{"formula": "CaFeOS", "sg": "Cmc21", "xc": "HSE06", "average volume per atom [Å3/atom]": 18, "expt.": "CaFeOS (P63mc): volume 17.29 Å³/atom (293 K, diffraction)"}
{"formula": "CaCu2Al", "sg": "R-3m", "case": "on the lattice of BaCu2Al", "xc": "r2SCAN", "electronic density of states near the Fermi level (within about 0.2 eV) [states/eV per atom]": 0.446, "average electron speed at the Fermi level [10⁵ m/s]": 7.554, "VRH shear modulus G [GPa]": 17.22, "polycrystalline Young's modulus (Hill) [GPa]": 42.91, "second-order elastic constant C11 [GPa]": 116.9, "second-order elastic constant C12 [GPa]": 30.58}
{"formula": "CoMn2TiO6", "sg": "R3", "xc": "PBEsol", "remark": "doubtful: differences from other cells or methods may come from unequal k-meshes, smearings or other settings", "VRH shear modulus G [GPa]": 30.11, "polycrystalline Young's modulus (Hill) [GPa]": 83.83, "second-order elastic constant C11 [GPa]": 200.1, "second-order elastic constant C12 [GPa]": 70.52, "second-order elastic constant C13 [GPa]": 91.72, "second-order elastic constant C33 [GPa]": 275.5}
{"formula": "CaMgTi4O10", "sg": "Amm2", "case": "+1% uniaxial strain along [001]", "xc": "r2SCAN", "remark": "doubtful", "me* [m_0]": 1.37}
{"formula": "YAgSe2", "sg": "R-3m", "xc": "rVV10", "bulk modulus K [GPa]": 60}
{"formula": "HfNbGe2", "sg": "P-6m2", "case": "at 5 GPa", "xc": "PBEsol", "electronic density of states near the Fermi level (within about 0.2 eV) [states/eV per atom]": 0.516, "average electron speed at the Fermi level [10⁵ m/s]": 5.203}
{"formula": "Ta2W3Mo4", "sg": "P-3m1", "xc": "HSE06", "electronic density of states near the Fermi level (within about 0.2 eV) [states/eV per atom]": 0.266}
{"formula": "Ti5Ru3", "sg": "Im-3m", "xc": "PET-OMat-S (machine-learned potential)", "polycrystalline longitudinal elastic wave velocity vl [km s⁻¹]": 5.735, "transverse sound velocity vt of the polycrystalline aggregate [km s⁻¹]": 2.763, "ΘD (elastic) [K]": 374.6}
{"formula": "Mg4IrCu3", "sg": "P4/mmm", "xc": "SevenNet-0 (machine-learned potential)", "average volume per atom [Å3/atom]": 15}
{"formula": "Rh6PdCu", "sg": "C2/m", "case": "+0.75% biaxial strain in the (001) plane", "xc": "HSE06", "electronic density of states near the Fermi level (within about 0.4 eV) [states/eV per atom]": 0.882}
{"formula": "IrAlF6", "sg": "R-3", "xc": "PET-OMat-S (machine-learned potential)", "average volume per atom [Å3/atom]": 12}
{"formula": "Co2Pt2Ni3", "sg": "R3m", "xc": "PBEsol", "mass density [g cm⁻³]": 13.45, "average nearest-neighbour interatomic distance [Å]": 2.507, "cell length a [Å]": 2.605, "c [Å]": 43.11, "⟨dNN⟩ (Ni site, 12-fold coordination) [Å]": 2.570}
{"formula": "InGeP", "sg": "P63mc", "xc": "PBEsol", "remark": "doubtful", "c [Å]": 10.91, "shortest bond length from In to its first coordination sphere [Å]": 2.879}
{"formula": "NbRh2Fe", "sg": "P4/mmm", "xc": "r2SCAN", "remark": "doubtful: the cell is unstable against strain in DFT", "second-order elastic constant C11 [GPa]": 202.1, "second-order elastic constant C12 [GPa]": 303.2, "second-order elastic constant C13 [GPa]": 138.9, "second-order elastic constant C33 [GPa]": 392.3, "second-order elastic constant C44 [GPa]": 75.61}
{"formula": "Zr3Cu4SiGe", "sg": "P-6", "xc": "PET-OMAD-S (machine-learned potential)", "remark": "without LO-TO splitting", "highest optical phonon frequency at Γ [1/cm]": 359}
{"formula": "AgCo4", "sg": "I4/m", "case": "+3% biaxial strain in the (001) plane, other dimensions held", "xc": "r2SCAN", "theoretical energy gap [eV]": 0.0}
{"formula": "Ru5Ni2Ge4", "sg": "P3m1", "xc": "PBEsol", "average volume per atom [Å3/atom]": 14}
{"formula": "Mg4Zn3CdS8", "sg": "C2", "xc": "TM", "mh* (harmonic average over directions) [m_0]": 0.562}
{"formula": "NiV2MoO6", "sg": "R3", "xc": "PBEsol", "remark": "not the ground state", "electronic density of states near the Fermi level (within about 0.2 eV) [states/eV per atom]": 0.740, "spin polarization near the Fermi level [%]": 23.08, "largest local magnetic moment (spin contribution) [μ_B]": 0.972}
{"formula": "MgRuCo2C", "sg": "P4/mmm", "case": "-3% biaxial strain in the (001) plane", "xc": "PBEsol", "theoretical energy gap [eV]": 0.0}
{"formula": "TiTaMo5", "sg": "Fmm2", "xc": "MACE-MPA-0 (machine-learned potential)", "average volume per atom [Å3/atom]": 16}
{"formula": "Ba2SnTiO6", "sg": "Fm-3m", "xc": "rigid-ion Morse (force field)", "E − E(P4/mmm) [meV atom⁻¹]": -2.90}
{"formula": "Y2C3N6", "sg": "C2/m", "case": "+2% uniaxial strain along [010]", "xc": "r2SCAN", "remark": "doubtful", "mh* (harmonic average over directions) [m_0]": 1.605}
{"formula": "SnSi8C", "sg": "R3m", "xc": "LDA", "average volume per atom [Å3/atom]": 19}
{"formula": "Mg2Ge", "sg": "P4/nmm", "xc": "LAK", "electronic density of states near the Fermi level (within about 0.2 eV) [states/eV per atom]": 0.265, "E − E(Fm-3m) [meV atom⁻¹]": 121.0}
{"formula": "C26H26Br2N2Te3", "sg": "P-1", "xc": "r2SCAN+D3(BJ)", "average volume per atom [Å3/atom]": 11}
{"formula": "Pb3MgS4", "sg": "Pmn21", "xc": "r2SCAN", "mh* (harmonic average over directions) [m_0]": 0.199}
{"formula": "Cd5SeTe4", "sg": "I-4m2", "xc": "CAM-B3LYP", "lowest optical phonon frequency at Γ (imaginary shown as negative) [1/cm]": 34.32}
{"formula": "VCuCd2", "sg": "P4/mmm", "xc": "r2SCAN", "remark": "not the ground state; doubtful", "formation energy per atom [eV/atom]": 0.2}
{"formula": "CClAs", "sg": "I4mm", "case": "at 1.5 GPa", "xc": "PET-OMAD-S+D3(BJ) (machine-learned potential)", "average volume per atom [Å3/atom]": 26}
{"formula": "Lu5Sb3S", "sg": "P63/mcm", "xc": "PBEsol", "electronic density of states near the Fermi level (within about 0.4 eV) [states/eV per atom]": 0.567}
{"formula": "Pb5HgS6", "sg": "C2/m", "case": "-1.6% biaxial strain in the (001) plane", "xc": "HSE06", "theoretical lowest direct band-gap energy E_dir [eV]": 1.381, "E_strained − E_unstrained [meV atom⁻¹]": 3.307, "mean in-plane stress (negative in compression) [GPa]": -1.254}